{"formula": "SrCl4 (100)", "sg": "P-1, no. 2", "case": "d_slab = 10.2 Å", "xc": "DFT-PBEsol", "calculated minimum vertical band gap [eV]": 2.553}
{"formula": "NH4At", "sg": "P-43m", "case": "(110) surface, 12.3 Å film", "xc": "DFT (LDA)", "remark": "doubtful", "calculated minimum vertical band gap [eV]": 4.768}
{"formula": "SrS2 (010)", "sg": "C2/c, no. 15", "case": "d_slab = 11.2 Å", "xc": "optB88-vdW", "calculated minimum vertical band gap [eV]": 1.325}
{"formula": "Ga2NP", "case": "(110) slab, ≈9-Å-thick layer with the outermost P substituted by Sb, indices in the ordered crystal's lattice basis", "xc": "sX-LDA", "calculated minimum vertical band gap [eV]": 1.908}
{"formula": "GeTe2 (110)", "sg": "I-42d, no. 122", "case": "d_slab = 8.2 Å", "xc": "DFT-HSE06", "calculated minimum vertical band gap [eV]": 0.563}
{"formula": "Li2SnF6", "sg": "P4_2/mnm, no. 136", "xc": "DFT-HSE06", "calculated minimum vertical band gap [eV]": 7.669}
{"formula": "AuBiAs (001)", "sg": "P2_13, no. 198", "case": "d_slab = 6.6 Å", "xc": "DFT-PBEsol", "calculated minimum vertical band gap [eV]": 0.252}
{"formula": "MgCd2Zn3S6 (10-10)", "sg": "P31m, no. 157", "case": "d_slab = 17.6 Å", "xc": "DFT-HSE06", "calculated minimum vertical band gap [eV]": 3.212}
{"formula": "LaOH (110)", "sg": "F-43m, no. 216", "case": "d_slab = 9.9 Å", "xc": "HSE12s", "calculated minimum vertical band gap [eV]": 4.288}
{"formula": "Sr2ScNbO6", "sg": "P21/c", "case": "(010) surface, 11.4 Å film", "xc": "HSE03", "calculated minimum vertical band gap [eV]": 4.225}
{"formula": "CsLiCdTe2", "sg": "I-4m2", "case": "(100) surface, 11.5 Å film", "xc": "N12-SX", "calculated minimum vertical band gap [eV]": 2.205}
{"formula": "CdI2", "sg": "P-3m1, no. 164", "case": "two-dimensional structure, 2-layer slab", "experimental value": "CdI2 (P63mc): smallest direct gap 3.8 eV (at an unstated temperature, by optical reflectivity, on a single crystal)", "xc": "GLLB-SC", "calculated minimum vertical band gap [eV]": 3.930}